Computed values

## VMo4Si10 [I4/mmm], +1.6% uniaxial strain along [001], other dimensions held
PET-OMAD-S (machine-learned potential) results
strain energy: 4.637 meV per atom
σ_uniaxial (tensile > 0): 6.893 GPa

## ordered SnS1.25Se0.75 [No. 8]
PBE+D3(BJ) results
minimum distance from Se to its nearest neighbors: 2.697 angstrom
longest Se–X distance (X = first-shell neighbor): 2.705 angstrom

## β-cristobalite SiO2 [No. 227], +0.5% (111) biaxial strain
PBE0@PBE results
calculated bandgap energy: 7.9 eV
measured: unstrained SiO2 (amorphous, fused silica): band gap = 9.0 eV (298 K)

## PtPdGeSi [No. 6], +1% (001) biaxial strain
PBE results
density of electronic states g(E) within roughly 0.2 eV on either side of the Fermi level: 0.240 states/eV per atom

## CdNaSb [No. 62], -0.8% (001) biaxial strain
PBEsol results
mean atomic volume: 26 A^3/atom

## W2NbS6 [No. 164], at 3 gigapascals
PBEsol results
density of electronic states g(E) within roughly 0.2 eV on either side of the Fermi level: 0.443 states/eV per atom

## SbBiCl4I4 [No. 47]
PBEsol results
remark: doubtful: it includes the strain energy of another functional's geometry
E_f: -0.6 eV/atom

## ordered Rb0.5Na0.5F [No. 166]
PBE results
mean atomic volume: 18 A^3/atom

## ordered CdS0.25Se0.25Te0.5 [No. 25]
PBE results
D_calc: 6.623 g/cc
average nearest-neighbor distance: 2.839 angstrom
a-axis length: 4.095 angstrom
lattice parameter b: 5.920 angstrom
length of lattice vector c: 8.438 angstrom
⟨d⟩ from the Cd site to its 6 NNs: 2.951 angstrom

## NbNaOH3 [No. 2]
PBE results
calculated bandgap energy: 0.0 eV

## FePTe3, two-dimensional (2D) nanosheet, +1% in-plane uniaxial strain perpendicular to the shortest lattice vector
LDA results
remark: doubtful
E_vac − E_F: 4.9 eV

## Fe7CuC2 [No. 123], -1% (001) biaxial strain
LDA results
a-axis length: 5.141 angstrom
length of lattice vector c: 3.710 angstrom
D_calc: 8.105 g/cc
average nearest-neighbor distance: 1.972 angstrom
minimum distance from Fe to its nearest neighbors: 1.808 angstrom
longest Fe–X distance (X = first-shell neighbor): 2.597 angstrom

## ordered Sn0.75Ge0.25O [No. 8], at 2 gigapascals
rev-vdW-DF2 results
mean atomic volume: 16 A^3/atom

## YLaO3 [No. 156], +3% axial strain along [11-20] at fixed cross-section
PBEsol results
remark: without LO-TO splitting
highest Γ-point phonon frequency: 485 cm^-1

## fcc Cu
PBEsol results
mean atomic volume: 11 A^3/atom
measured: volume = 11.81 Å³/atom (diffraction)

## ordered InSe0.5S0.5 [No. 156]
HSE06 results
calculated bandgap energy: 1.3 eV